GeSi₃C₃Sn [#156] by LDA => density of states within about 0.4 eV of the Fermi level 0.172 states/eV per atom
Cu3Au-type Ni₃Mn (111) surface, 8.1 Å slab by PBE => density of states within about 0.2 eV of the Fermi level 1.124 states/eV per atom, spin polarisation near the Fermi level -17.47 %, largest spin moment on one atom 3.534 μB
ordered BeZn₀.₅Cd₀.₅O₂ [#6] by HSE06@PBE => calculated band gap 3.1 eV
L10 MnGa [P4/mmm], (110) surface, 5.7 Å film by PBE => work function 4.4 eV
NbWS₂Se₂ [#156], P dopant on a Se site (next to 3 Nb), substituted fraction x = 1/8 by PBE (remark: doubtful: it includes the strain energy of another functional's geometry) => substitution energy 1.5 eV
arsenic(III) selenide [#14] by PBE+D3(BJ) => lattice constant a 4.072 Å, lattice constant b 9.705 Å, lattice constant c 12.82 Å, density 5.330 g/cm³, mean distance to the nearest neighbour 2.441 Å, β of the conventional cell 108.0 ° [experiment: a = 4.284 Å (X-ray diffraction, on the paper's own axes), density 4.85 g/cm³ (monoclinic, single crystal, 293 K)]
SnPtS2Se2 [C2/m] by SevenNet-0+D3(BJ) (machine-learned potential) => volume 22 Å³ per atom
stishovite (silicon(IV) oxide) by SevenNet-l3i5 (machine-learned potential) => volume 8 Å³ per atom [experiment: volume 7.77 Å³/atom (diffraction)]
SnBiSbTe₄ [#160], neutral antisite Sn on the Bi sublattice, 28-site supercell, all Δμ = 0 relative to the elemental phases by LDA (remark: doubtful: it includes the strain energy of another functional's geometry) => formation energy 0.1 eV
ordered PbHf₀.₅Zr₀.₅O₃ [#123] by PBEsol => density 9.227 g/cm³, mean distance to the nearest neighbour 2.228 Å, lattice constant a 5.834 Å, lattice constant c 4.124 Å, mean distance from Pb to its 12 nearest neighbours 2.917 Å
Sn4As3P [Pm-3m] by SevenNet-0 (machine-learned potential) => shear modulus (Hill average) 27.56 GPa, Young's modulus (Hill average) 68.96 GPa, highest zone-centre vibration of the computed cell 116.6 cm⁻¹, energy of mixing from SnP and SnAs in the Fm-3m structure 20.03 meV/atom, Poisson's ratio (Hill average) 0.251, longitudinal speed of sound in a polycrystal 3.625 km/s
Ti₄Ge₂Ni₅Si [#5] by optB88-vdW (remark: doubtful: it includes the strain energy of another functional's geometry) => formation energy -0.4 eV per atom